Formula  Symmetry  System  Theory  Result  experimental value
Ag2CdGeS4  Pmn21  -  r2SCAN+rVV10  B_0 62 GPa  -
zinc-blende BP  F-43m  temperature: 300  Boltzmann equation in PET-MAD, on a structure that the potential relaxed and DFT didn't  coherence fraction κ_C/κ_L at 300 K (MLIP, BTE) 0.22 %; proportion of heat-carrying phonon scattering due to 4-phonon interactions at 300 K (Peierls-Boltzmann equation, machine-learning force field) 2.1 %; Λ_50 at 300 K (phonon BTE, MLIP) 554.3 nm; aa component of the lattice thermal conductivity tensor at 300 K (phonon Boltzmann equation, ML interatomic potential) 451.84 W m-1 K-1; bb component of the lattice thermal conductivity tensor at 300 K (BTE with MLIP force constants) 451.84 W m-1 K-1; κ_L,c(300 K) from MLIP + phonon BTE 451.84 W m-1 K-1  thermal conductivity = 500 W/(m K) (cubic, 298 K), thermal conductivity = 490 W/(m K) (295 K, time-domain thermoreflectance)
LiGaS2  Pna21  -  ensemble Monte Carlo (on r2SCAN's valleys corrected by HSE06)  average electron velocity over the first 50 nm at 100 kV/cm 0.97 10⁷ cm/s; drift velocity of electrons in an electric field of 100 kV/cm 1.01 10⁷ cm/s  -
orthorhombic yttrium tungstate  -  -  DFT-HSE06  magnetization M 0.00 μB/atom  -
Mg5Te4S  I-4m2  -  AMSET without the carriers' screening of phonons (r2SCAN's bands fitted to HSE06's, with spin-orbit coupling)  electron mobility at 600 K (AMSET) 45 cm² V⁻¹ s⁻¹; AMSET-calculated power factor (PF) at 600 K, maximised over electron concentration 2.3 μW/(cm K²); Seebeck coefficient calculated with AMSET at 600 K and an electron concentration of 10¹⁹ cm⁻³ -207 μV K⁻¹; zT_max (n-type, 600 K, assumed κ_lat) 0.13; AMSET-calculated n-type mobility at 600 K along the axis with the second-highest mobility 47 cm² V⁻¹ s⁻¹; polar optical phonon scattering rate of electrons in the pure crystal at 600 K 125.9 per ps  -
Be₂TeS  I4̄2d  -  DFT-HSE06  theoretical energy gap 2.97 eV  -
Al₂ZnGeN₄  I4̄2m  -  DFT-HSE06  theoretical energy gap 4.25 eV  -
Co5Ga6  Immm  gap: HSE06  PBEsol, with independent particles  absorber thickness for OD = 3 at λ = 193 nm 35 nm; refractive index n of the film at 193 nm 2.07; film extinction coefficient at 193 nm 2.94  -